Calculations on rock-salt CsCl [Fm-3m] with GGA-PBE (remark: without LO-TO splitting) yield a top zone-centre optical mode of 87 1/cm. In experiments on CsCl (Pm-3m), the highest zone-centre phonon is 101 cm⁻¹ (film, far-infrared transmission). With PET-MAD-S 1.6 (machine-learned potential), we obtain for Ti2VC3 [I4/mmm] (remark: without LO-TO splitting) a top zone-centre optical mode of 674 1/cm. Calculations on 3C-carborundum [F-43m] (at a pressure of 5 GPa) with GGA-PBEsol (remark: without LO-TO splitting) yield a top zone-centre optical mode of 808 1/cm. When SiC (3C (zinc blende), F-43m) at ambient pressure is measured, the highest zone-centre phonon is 797.5 cm⁻¹ (292 K, FTIR reflectance). With GGA-PBEsol, we obtain for hcp zinc metal [P6_3/mmc] (remark: doubtful; without LO-TO splitting) a top zone-centre optical mode of 136 1/cm. As measured, it has a highest zone-centre phonon of 4.57 THz, or 152 cm⁻¹ (hcp, 80 K, Γ3+ mode). Calculations on matlockite-type CaFCl ((001) biaxial strain, ε = -3%) with GGA-PBEsol (remark: without LO-TO splitting) yield a top zone-centre optical mode of 361 1/cm. Calculations on tetragonal rutile tin(IV) oxide (under uniaxial strain of -1% in the [001] direction) with AM05 (remark: without LO-TO splitting) yield a top zone-centre optical mode of 718 1/cm. In the lab, unstrained SnO2 (rutile, P42/mnm) shows a highest zone-centre phonon of 776 cm⁻¹ (single crystal, B2g, Raman). With PET-OMat-S (machine-learned potential), we obtain for CoNiSn2 [P4/mmm] (remark: without LO-TO splitting) a top zone-centre optical mode of 168 1/cm. Calculations on AlBAs2 [R3m] (at 15 GPa) with GGA-PBEsol (remark: without LO-TO splitting) yield a top zone-centre optical mode of 696 1/cm. With GGA-PBEsol, we obtain for cubic antiperovskite K3OI (at a pressure of 2 GPa) (remark: without LO-TO splitting) a top zone-centre optical mode of 258 1/cm. Calculations on sulvanite-type Cu3NbTe4 with GGA-PBEsol (remark: without LO-TO splitting) yield a top zone-centre optical mode of 261 1/cm. Calculations on Ga2AlSb3 [P3m1] with GGA-PBEsol (remark: without LO-TO splitting) yield a top zone-centre optical mode of 320 1/cm. Calculations on TiCuAl [F-43m] with r²SCAN (remark: without LO-TO splitting) yield a top zone-centre optical mode of 313 1/cm.